Calculated properties

We ran r2SCAN+rVV10 on Pm3Ac2As2S2 (P-3m1) (remark: 4f moments left out; the magnetic order is undecided) and found that its magnetization M is 0.19 Bohr magnetons per atom. When rock salt HoN is calculated with PBE, the bulk modulus is 166 GPa. When hexagonal Fe4BP (P-6) is calculated with r2SCAN, the density is 7.23 g/cm³, the formation energy ΔE_cp relative to the most competing phases is 20 meV atom⁻¹, the cohesion energy is 4.97 eV atom⁻¹ and the DOS at E_F is 0.43 per eV per atom. When monoclinic Lu3AlO6 (P21/c) is calculated with PBE, the calculated minimum direct band gap is 4.67 eV. We ran r2SCAN on trigonal NaTaSb2O6 (P-31c) and found that its heat of formation is -2.07 eV atom⁻¹. We ran r2SCAN+rVV10 on tetragonal TlAgMn2Te4 (I-4) and found that its site magnetic moment (max.) is 4.30 μB, its magnetic polarization J is 0.00 T and its min(E_non-FM) − E_FM is -64.3 meV per magnetic atom. We ran r2SCAN on tetragonal PaBr4 (I41/amd) and found that its bulk modulus is 31 GPa. We ran HSE06 on rhombohedral Ba3(BO3)P (R3m) and found that its calculated minimum direct band gap is 2.52 eV. When Bi2CdSe4 (R-3m) is calculated with r2SCAN+rVV10, the density is 7.38 g/cm³, the formation energy ΔE_cp relative to the most competing phases is 6 meV atom⁻¹ and the cohesion energy is 2.98 eV atom⁻¹. When cubic Rb2PbBr6 (Fm-3m) is calculated with r2SCAN+rVV10, the density is 4.65 g/cm³, the formation energy ΔE_cp relative to the most competing phases is 32 meV atom⁻¹ and the cohesion energy is 2.77 eV atom⁻¹. When trigonal CsTlHfF6 (P-3m1) is calculated with r2SCAN, the magnetization M is 0.00 Bohr magnetons per atom. When orthorhombic AlNbO4 (Cmcm) is calculated with r2SCAN+rVV10, the magnetization M is 0.00 Bohr magnetons per atom. When corundum-type Co2O3 is calculated with PBE+U, the magnetization M is 0.00 Bohr magnetons per atom. When Cs2Cu3Se4 (C2/m) is calculated with the learned potential PET-MAD, at its own relaxed structure and not DFT's, the relaxed volume (MLIP only) is 26.69 Å³ per atom, the formation energy after relaxation with a machine-learned potential only is -0.634 eV atom⁻¹ and the ML-potential energy above competing phases at the potential's own optimised structure is 57 meV atom⁻¹. When rhombohedral CaPb(BO3)2 (R-3) is calculated with r2SCAN, the elastic shear modulus is 54 GPa and the Young's modulus (Y) is 139 GPa. When cubic CsRbPoF6 (F-43m) is calculated with r2SCAN, the average volume per atom is 21.7 Å³ per atom. In experiments on CrF2 (P21/c), the volume is 12.96 Å³/atom (diffraction). We ran r2SCANh on orthorhombic CrF2 (Pbca) and found that its average volume per atom is 12.3 Å³ per atom. In experiments on Sb2Se3 (phase not stated), the smallest direct gap is 1.17 eV (polycrystal, stoichiometric). We ran HSE06 on cubic Sb2Se3 (I-43d) and found that its calculated minimum direct band gap is 2.27 eV. When hexagonal CaCuGe (P63/mmc) is calculated with r2SCAN, the heat of formation is -0.49 eV atom⁻¹. Experimentally, Sr3Fe2O7 (P4/mmm) has a volume of 12.60 Å³/atom (diffraction). When orthorhombic Sr3Fe2O7 (Cmcm) is calculated with r2SCAN, the average volume per atom is 12.3 Å³ per atom. When trigonal Hg3AsTeBr (P3) is calculated with r2SCAN+rVV10, the average volume per atom is 31.9 Å³ per atom. We ran r2SCAN+rVV10 on Na3LaBr6 (R3) and found that its average volume per atom is 31.5 Å³ per atom. When monoclinic HfIBr (P21/m) is calculated with HSEsol, the calculated minimum direct band gap is 1.20 eV, the density is 7.14 g/cm³ and the formation energy ΔE_cp relative to the most competing phases is 56 meV atom⁻¹. We ran r2SCAN+rVV10 on rhombohedral AgFeSe2 (R3m) and found that its magnetization M is 0.00 Bohr magnetons per atom. We ran r2SCAN on 1T-Sc2CCl2 and found that its density is 3.06 g/cm³, its formation energy ΔE_cp relative to the most competing phases is -61 meV atom⁻¹ and its cohesion energy is 5.48 eV atom⁻¹. As measured, CaCd2Sb2 (P-3m1) has a volume of 28.44 Å³/atom (diffraction). We ran r2SCAN+rVV10 on trigonal CaCd2Sb2 (P-3m1) and found that its average volume per atom is 28.4 Å³ per atom. We ran r2SCAN on trigonal Co2Be3 (P-3m1) (without spin polarization) and found that its elastic shear modulus is 46 GPa and its Young's modulus (Y) is 126 GPa. When tetragonal CoF3 (I41/a) is calculated with r2SCAN+U, the calculated minimum direct band gap is 2.28 eV. When RbZnP (P63/mmc) is calculated with LAK, the heat of formation is -0.60 eV atom⁻¹. We ran r2SCAN+U on rhombohedral CoAl(BO3)2 (R-3) and found that its average volume per atom is 7.9 Å³ per atom. We ran r2SCAN+rVV10 on monoclinic IrTcI4Cl2 (C2/m) and found that its magnetization M is 0.00 Bohr magnetons per atom. We ran HSE06 on elpasolite Cs2NaInF6 and found that its calculated minimum direct band gap is 7.87 eV.